According to WC, hexagonal calcium hydride iodide (CaHI) (P6₃/mmc, No. 194) has a volume of 21.5 Å³/atom. Experimentally, CaHI (P4/nmm) has a volume of 24.70 Å³/atom (diffraction).